Computed values

(112̄0) TaMoN₂ surface (P3m1), 7.7 Å thick film; PBEsol; N(E) within ~0.2 eV of EF 0.459 states/eV per atom
PbCdSSe (R3m), point defect Bi(Pb), 1 in every 7 substituted; PBEsol (remark: doubtful); substitutional energy 0.87 eV
Mo₃Ag₂ (C2/m); LDA (remark: doubtful: it includes the strain energy of another functional's geometry); formation energy per atom 0.45 eV per atom
Zr₄Al₂CS (P3̄m1), point defect P(C), 1 in every 4 substituted; PBEsol; N(E) within ~0.4 eV of EF 0.461 states/eV per atom
(110) MnFeB₈ surface (P2/m), 10.0 Å thick film; PBE (remark: doubtful); work function 4.96 eV
TiMoN₂ (P3m1), neutral point defect V(N) (site 4 of 4), supercell size: 32 atoms, reference: pure elements; PBE (remark: doubtful: it includes the strain energy of another functional's geometry); E_f 2.83 eV
Sr₂CaMoO₆ (Fm3̄m); r²SCAN; calculated Eg 2.45 eV [measured: Sr2CaMoO6 (P21/c): optical gap = 2.7 eV (at room temperature, from the onset of optical absorption)]
Ge2SSe3, sheet; PBEsol+D3 (remark: doubtful); work function 5.38 eV
CuPt-ordered In₀.₅Ga₀.₅As, point defect Cd(Ga), 1 in every 7 substituted; PET-OMAD-S (machine-learned potential); substitutional energy 0.59 eV
scandium aluminate (R32), point defect Ti(Sc), 1 in every 8 substituted; PBEsol; unit cell dimension a 5.061 angstrom; length of lattice vector c 13.51 angstrom; average distance from the impurity site to the 6 nearest atoms 2.044 angstrom; relative variation of the volume per atom -0.715 %
ordered Hf₀.₂₅Zr₀.₂₅Ti₀.₅O₂ (C222); MACE-MPA-0 (machine-learned potential) (remark: doubtful: the cell and its end members may not have kept one structure); ΔE_mix vs. I4̄m2 ZrTiO₄ and I4̄m2 HfTiO₄ 1.882 meV/atom
silver nitrite (Imm2), 2D form, thickness 1 layer; rVV10; VBM depth below vacuum 6.50 eV